* Sc₃Au₂Sn₃ (P-62m): PET-OMat-S (machine-learned potential) (remark: without LO-TO splitting) ω_max(Γ) 213 1/cm
* LiAgGa₂Te₄ (I-4): HSE06@PBE computed E_gap 1.84 eV
* Sc₂Se (P6₃mc), constrained to the Sc₂S lattice: r²SCAN (remark: without LO-TO splitting) ω_max(Γ) 281 1/cm
* Zr₂Pt₂GaP (I-42d): PET-OMat-S (machine-learned potential) Voigt–Reuss–Hill shear modulus 50.69 GPa, VRH Young's modulus 135.7 GPa, elastic stiffness constant C11 194.9 GPa, elastic stiffness constant C12 114.8 GPa, elastic stiffness constant C13 113.3 GPa, elastic stiffness constant C33 191.7 GPa
* NbTa₂Mo₆ (P-31m): PET-OMat-S (machine-learned potential) elastic stiffness constant C44 99.27 GPa, Poisson's ratio (Hill) 0.334, polycrystalline longitudinal sound velocity 5.463 km/s, transverse wave speed cT in a polycrystalline solid 2.726 km/s, elastic Debye temperature θD 357.6 K
* TiNb₄CN₄ (P3m1): MACE-MPA-0 (machine-learned potential) Voigt–Reuss–Hill shear modulus 119.2 GPa, VRH Young's modulus 319.2 GPa, elastic stiffness constant C11 544.9 GPa, elastic stiffness constant C12 232.2 GPa, elastic stiffness constant C13 198.5 GPa, elastic stiffness constant C33 638.4 GPa; vs observed: TiNb4CN4 (alloy, Fm-3m): Young's modulus = 460 GPa (sound velocity)
* FeIr₇ (Fm-3m): DFT-LDA (remark: not the ground state; doubtful) density of states N(E) averaged over approximately EF ± 0.2 eV 1.081 states/eV per atom
* ZrNbAlC (P-6m2): HISS volume 15.5 Å³/atom
* Ca₂Rh₃Ni (R-3m), uniaxial [1-100] strain of -1%: r²SCAN lowest Γ-point phonon frequency excluding acoustic modes (imaginary reported as negative) 100.3 1/cm
* AgNiZn₂ (P4/mmm): PET-OMat-S (machine-learned potential) bulk modulus B 115 GPa
* ZrMoS₄ (Pm), (001)-plane biaxial strain: +3%: HSE06+D3(BJ) volume 19.3 Å³/atom
* Pb₆S₂TeSe₃ (Amm2): HSE mean separation ⟨d⟩ between tellurium and its 6 closest neighbors 3.148 Å